Calculated properties

| formula | space group | system | functional | remark | mean atomic volume [Å³/atom] | experiment |
|---|---|---|---|---|---|---|
| Sn₃Mn₃Se₂Te₄ | #156 | - | SevenNet-0 (machine-learned potential) | doubtful: it relaxed to a cell whose proportions differ from the given one's by over 8% | 35.7 | - |
| Zr₅Cd₂C₃ | #166 | - | PET-MAD-S 1.6 (machine-learned potential) | - | 17.3 | - |
| TiVMo₂N₂ | #38 | - | hybrid DFT (HSE06) | - | 11.6 | - |
| Ni₃Pb | #221 | - | BLYP | - | 14.8 | - |
| V₄Co₅Sb₅ | #82 | - | DFT (r2SCAN) | - | 16.7 | - |
| CaAgSb | #62 | +0.5% biaxial strain in the (001) plane | hybrid DFT (HSE06) | - | 25.3 | unstrained CaAgSb (Pnma): volume = 24.75 Å³/atom (diffraction) |
| Cs₂NaBi | #194 | - | DFT (LDA) | - | 42.3 | - |
| Ti₄Mn₂Rh₄Au₂Al₃Ga | #42 | -1.5% uniaxial strain along [010] | DFT (PBEsol) | - | 13.9 | - |
| La₂Zn₅Al₃ | #115 | - | DFT (r2SCAN) | - | 19.9 | - |
| La₂PdNiBi₂ | #187 | - | DFT (PBEsol) | - | 24.9 | - |
| BaBi₂ | #63 | - | hybrid DFT (HSE06) | - | 37.2 | - |
| bismuth (Bi) | #62 | started as Pnma | DFT (PBEsol) | - | 33.2 | Bi (R-3m): volume = 35.07 Å³/atom (78 K, diffraction) |